MACE-MPA-0 (machine-learned potential) gives a neutral oxygen vacancy defect (VO) (next to 1 Hf and 1 Zr) in HfZr₃O₈ (hafnium zirconium oxide) (No. 121) (pure-element reservoirs, 24-atom supercell) an E_form of 5.85 eV.
PBEsol gives MoReS₂Te₂ (No. 44) a density of states within about 0.4 eV of the Fermi energy of 0.424 states/eV per atom.
PBEsol predicts that the (0001) surface of TiOF (No. 166) (t_film = 5.8 Å) has a computed energy band gap of 0.00 eV.
LDA predicts that a sheet of 3R-WS2 (R3m) (1 layer) has a computed energy band gap of 1.99 eV. When WS2 (R3m) is measured, the optical gap is 2.02 eV (film, 1 layer, photoluminescence band centre).